DFT results

Formula & Space group & Case & Method & Remark & Result & lab value \\
\hline
CoPd & R-3m & (11-20) surface, 9.4 Å film & MEAM (force field) & - & E_surf 2.04 J m⁻² & - \\
Al2GaNP2(11-20) surface & P3m1 & slab thickness = 5.5 Å & DFT (PBE) & - & EA 4.59 eV & - \\
KYAl8(010) surface & C2/m & slab thickness = 8.6 Å & DFT (PBE) & - & theoretical bandgap energy 0.00 eV & - \\
BiSb3Se4Te2 & - & neutral Sb vacancy (site 3 of 3) in a sheet, 20-atom cell & r²SCAN+D3(BJ) & doubtful & WF 5.83 eV & - \\
HgP4 & P21/c & neutral Hg vacancy, 40-atom cell, P-rich & DFT (LDA) & doubtful: it includes the strain energy of another functional's geometry & formation energy E_f 1.89 eV & - \\
Zn3Tl3Al2GaO12 & Cm & - & WC & - & electron band mass 0.17 m₀ & - \\
WTiSe4 & P-6m2 & Sc substituting for W, 1 in 4 & rev-vdW-DF2 & - & unit-cell parameter a 3.441 Å; c-axis lattice parameter 12.74 Å; doped-site bond distance d_avg, averaged over the 6 nearest neighbours 2.648 Å; ΔV_atom/V_atom 2.227 % & - \\
In2SSe2 & Cm & isolated sheet, thickness 1 layer & PET-OMAD-S+D3(BJ) (machine-learned potential) & - & cleaving energy 0.55 J m⁻² & - \\
In2Ag5AuO4 & Pm & - & DFT (PBE) & doubtful: the cell and its end members may not have kept one structure & mixing energy relative to InAu3O2 and InAg3O2 in the Pmma structure -14.08 meV per atom & - \\
Ga5As3Sb2(010) surface & Cm & slab thickness = 4.2 Å & SCAN & doubtful: it includes the strain energy of another functional's geometry & E_surf 0.50 J m⁻² & - \\
2H-WS2 & - & neutral point defect V_S, 24-atom host supercell, W-rich regime & rev-vdW-DF2 & - & formation energy E_f 1.94 eV & - \\
Zr3TiSi4 & Pm & point defect In_Si (site 2 of 4), site fraction 1/16 & DFT (LDA) & doubtful: it includes the strain energy of another functional's geometry & substitution energy E_sub 1.99 eV & - \\
MoN(10-10) surface & P63/mmc & slab thickness = 12.3 Å & DFT (PBE) & - & N(E) within ~0.2 eV of EF 0.524 states/eV per atom & - \\
W3Mo4 & C2/m & - & PET-MAD-S 1.6 (machine-learned potential) & - & formation energy per atom -0.01 eV atom⁻¹ & - \\
MgZnHfSnO6 & R3 & - & DFT (PBEsol) & - & elastic stiffness c33 258.5 GPa; elastic stiffness c44 83.48 GPa; highest zone-center phonon frequency of the computed cell 723.3 cm-1; mixing energy relative to Zn2HfSnO6 and Mg2HfSnO6 in the R3 structure 0.806 meV per atom; Poisson's ratio from the Hill-averaged bulk and shear moduli 0.293; polycrystalline P-wave velocity 6.379 km/s & - \\
LiNb2O5 & P2/m & - & DFT (PBEsol) & - & mass density 4.709 g/cm³; mean NN distance 2.063 Å; mean bond length at the Li site for 12-fold coordination 2.788 Å & - \\
RuNiAl3 & I4mm & - & SevenNet-l3i5 (machine-learned potential) & - & bulk modulus B 143 GPa & - \\
ScAl4InN6 & Cm & - & PET-OMAD-S (machine-learned potential) & - & formation energy per atom -1.11 eV atom⁻¹ & - \\
cubic spinel ZnIn2O4 & - & - & HSE06@PBE & - & theoretical bandgap energy 2.87 eV & - \\
Cu2Al3 & P-3m1 & neutral point defect O_i, supercell size: 30 atoms & AM05 & - & N(E) within ~0.4 eV of EF 0.252 states/eV per atom & - \\
In2Al2PSb3 & Pmm2 & - & MACE-MPA-0 (machine-learned potential) & - & VRH shear modulus G 21.99 GPa; E_VRH 57.69 GPa & - \\
zinc-blende GaAs & F-43m & - & PET-OMAD-S (machine-learned potential) & - & V/N 22.7 Å³ per atom & volume = 22.59 Å³/atom (diffraction) \\
NiCuAl & I4mm & - & PET-OMat-S (machine-learned potential) & - & bulk modulus B 149 GPa & - \\
TaMoSe2Te2 & P3m1 & point defect Bi_Te (next to 3 Mo), +1.2% equibiaxial strain parallel to (0001), Bi doping level 25% & DFT (LDA) & doubtful & N(E) within ~0.4 eV of EF 0.605 states/eV per atom & - \\
K4AgAuBi2 & C2/m & - & MACE-MPA-0 (machine-learned potential) & - & formation energy per atom -0.39 eV atom⁻¹ & - \\
zinc-blende ZnSe & F-43m & (110) surface, 6.0 Å film & HSE06@PBE & - & theoretical smallest valence-to-conduction band gap at the same k-point 2.946 eV & bulk ZnSe (zincblende, F-43m): band gap = 2.67 eV \\
Hg2Zn2Se2TeS & R3m & - & PET-OMAD-S (machine-learned potential) & - & V/N 26.0 Å³ per atom & - \\
AgCu6(001) surface & C2/m & slab thickness = 17.2 Å & PET-OMAD-S (machine-learned potential) & - & E_surf 2.08 J m⁻² & - \\
PdSeO3 & P21/m & isolated sheet, thickness 1 layer & DFT (LDA) & - & IP 5.47 eV & - \\
HfZrGe2O8 & I-4 & point defect Ga_Ge (site 2 of 2), 12.5% Ga substitution & BLYP & - & total spin magnetic moment of the cell 1 μ_B; maximum spin magnetic moment on a single atom 0.108 μ_B & - \\
Hf4ZrN5 & R-3m & neutral point defect V_N (site 2 of 3), supercell size: 40 atoms & DFT (PBEsol) & - & N(E) within ~0.4 eV of EF 0.296 states/eV per atom & - \\
Ta2WPtGe4 & Pm & - & DFT (PBE) & - & formation energy per atom 0.06 eV atom⁻¹ & - \\